Simulation summary

- Zn4CdSeTe4 (Imm2, #44): DFT-r2SCAN cell parameter a 4.328 Å, lattice parameter b 21.54 Å, c 6.127 Å, D_calc 5.601 g/cm3, average distance from each atom to its closest neighbor 2.592 Å
- Pd4Te3SeI8 (Cm): r2SCAN+D3(BJ) cell volume per atom 30 Å3/atom
- HgMg2BN3 (I4/mmm, #139): DFT-r2SCAN incompressibility 119 GPa
- C4H5BrN2O (P-1), at 2 GPa: MGGAC computed lowest direct bandgap 4.166 eV
- Magnéli phase V9O17, biaxial ε∥ = +1.5%, (001) plane: DFT-r2SCAN (remark: doubtful: the cells may differ in a second way, such as a distortion that only some of them made, so their differences needn't come from the stated change) average DOS within approximately ±0.4 eV of the Fermi level 0.403 states/eV per atom, maximum local spin moment 1.265 Bohr magnetons, total energy per atom referenced to zero strain 5.560 meV per atom
- Li2O (Pnma): HSE06+BSE ground-state direct-exciton binding energy 1.050 eV, energy of the first bright exciton 6.497 eV, BSE refractive index at 589 nm 1.866; vs lab value: Li2O (antifluorite (C1), Fm-3m): refractive index 1.644 (at 589 nm)
- LiGaCl3Br (P1): DFT-r2SCAN cell volume per atom 28 Å3/atom
- MoNbSe4 (P-3m1, #164): r2SCAN+rVV10 cell parameter a 3.387 Å, c 25.98 Å, D_calc 6.495 g/cm3, average distance from each atom to its closest neighbor 2.566 Å
- PbZn2S3 (P-3m1, #164): SCAN (remark: doubtful: it includes the strain energy of another functional's geometry) ΔHf -0.6 eV/atom
- Mg2In3 (R-3m), -3% biaxial strain in the (11-20) plane: DFT-PBEsol computed band gap 0.0 eV
- K3Zn2F7 (I4/mmm): DFT (LDA) cell volume per atom 14 Å3/atom; vs lab value: volume 14.54 Å³/atom (diffraction)
- Hg3CdTe4 (I-42m, #121): DFT-r2SCAN cell volume per atom 35 Å3/atom
- La4PTe3 (Cmmm, #65): DFT-HSE06 computed band gap 0.0 eV
- SrPbCu2As2 (P-3m1): DFT-PBEsol ΔHf -0.4 eV/atom
- Sc4CoCu3 (P4/mmm), -1.2% biaxial strain in the (001) plane: DFT-PBEsol (001) out-of-plane strain 1.479 %
- Au5CaSi2 (Immm, #71): DFT-HSE06 (remark: doubtful: it includes the strain energy of another functional's geometry) ΔHf -0.3 eV/atom
- GeSi5C6 (P-4m2, #115): GFN1-xTB (tight binding) incompressibility 198 GPa
- hcp Ru (P63/mmc), +0.75% uniaxial strain along [11-20]: DFT-PBEsol computed band gap 0.0 eV; vs lab value: unstrained Ru (P63/mmc): band gap 0 eV (a metal, no gap)
- silicon dioxide (P6222, #180): DFT-HSE06 computed band gap 7.5 eV; vs lab value: SiO2 (phase not stated): band gap 9.0 eV (indirect)
- BaLuCuAlO5 (P4mm), on the lattice of BaLuCuFeO5: DFT-PBEsol average DOS within approximately ±0.2 eV of the Fermi level 0.093 states/eV per atom
- FeSc4 (I4/m, #87), uniaxial strain ε = +1.5% along [001]: PET-OMat-S (machine-learned potential) total energy per atom referenced to zero strain 1.312 meV per atom, uniaxial stress (tension positive) 1.375 GPa
- Y3Co2In4 (P-6): DFT-r2SCAN ΔHf -0.4 eV/atom
- CoCa8 (Fm-3m, #225): PET-OMat-S (machine-learned potential) (remark: without LO-TO splitting) highest Γ-point phonon frequency 195 cm^-1
- Ag15P4S16Cl3 (I-43d, #220), biaxial ε∥ = +3%, (110) plane: DFT-PBEsol (remark: without LO-TO splitting) highest Γ-point phonon frequency 527 cm^-1
- RuAgKCl6 (P312, #149): MACE-MPA-0 (machine-learned potential) cell volume per atom 30 Å3/atom
- PdAg3La2 (Pmm2, #25): DFT-r2SCAN ΔHf -0.4 eV/atom
- Cu7Ni3 (Cm, #8): DFT-PBEsol ΔHf 0.0 eV/atom
- Lu5Se4S (I4/mmm, #139), biaxial ε∥ = -3%, (001) plane: PET-MAD-S 1.6 (machine-learned potential) total energy per atom referenced to zero strain 31.73 meV per atom, avg. in-plane stress (+ = tension) -8.428 GPa
- AgNaI6 (P-1, #2), biaxial ε∥ = +1.5%, (001) plane: LC-ωPBE (remark: doubtful: it relaxed to a cell whose proportions differ from the given one's by over 8%) cell volume per atom 49 Å3/atom
- C8H6N2O2S4 (P-1, #2), under an applied pressure of 1.5 GPa: HSE06+D3(BJ) effective mass of electrons 0.82 mₑ
- NiCo3 (I4/mmm, #139): DFT (LDA) total magnetic moment per atom 1.4 μB/atom
- C22H14N2O2S (C2/c, #15), biaxial ε∥ = +0.8%, (100) plane: r2SCAN+D4 (remark: doubtful) effective mass of electrons 3.99 mₑ